Computed values

PBEsol predicts that the (001) surface of Ta [Im-3m] (16.4 Å film) has a nearest-neighbor distance averaged over all atoms of 2.800 Å, a vertical distance between the film's topmost and bottommost nuclei of 14.50 Å and a shortest nearest-neighbor distance of 2.738 Å.
PBE gives AgAlTe2 [Fdd2] a m_h* (harmonic average over directions) of 0.241 m_0.
PBE gives the (010) face of Fe4ZrBaP4 [C2/m] (5.7 Å thick layer) (remark: doubtful) a nearest-neighbor distance averaged over all atoms of 2.273 Å, a vertical distance between the film's topmost and bottommost nuclei of 5.600 Å and a shortest nearest-neighbor distance of 2.085 Å.
MACE-MPA-0+D3(BJ) (machine-learned potential) predicts that BeLiAs [P4/nmm] has an atomic volume of 14 Å3/atom. Measurements on BeLiAs (P4/nmm) find a volume of 14.57 Å³/atom (diffraction).
PBEsol predicts that the (11-20) face of In2NP [P3m1] (5.7 Å thick layer) has a calculated energy band gap of 0.6 eV.
PBE gives an O-on-N substitution (O_{N}) in ordered W0.5Mo0.5N [P-6m2] (biaxial ε_∥ = +1% on (0001), 25% O) a unit cell dimension a of 2.901 Å, a c of 6.776 Å, an average distance from the impurity site to the 6 nearest atoms of 2.434 Å and a relative change in volume per atom of 18.21 %.
r²SCAN+D3(BJ) predicts that a neutral Si vacancy (V_{Si}) in ordered Ge0.5Si0.5O2 [C2] (36-atom supercell, elemental reference states) (remark: doubtful: it includes the strain energy of another functional's geometry) has an E_f of 15.3 eV.
RPBE gives Bi3MgLi4 [I4/mmm] (remark: doubtful: the cell and its end members may not have kept one structure) an E_mix (ref. LiBi and LiMg, both P4/mmm) of -24.79 meV/atom.
PBE gives a Ge-on-Sb substitution (Ge_{Sb}) in B2SbAs [P-4m2] (1 out of 8) (remark: doubtful) a substitution energy of -0.3 eV.
r2SCAN gives a sheet of Cr3PtSe8 a calculated energy band gap of 0.0 eV.
PBEsol gives MgGeCS [Pmm2] a conduction-band effective mass of 0.37 m_0.
PBEsol predicts that the (110) face of ordered Cd0.5Zn0.5Te [I-42d] (4.5 Å thick layer) has an electron affinity (EA) of 3.2 eV.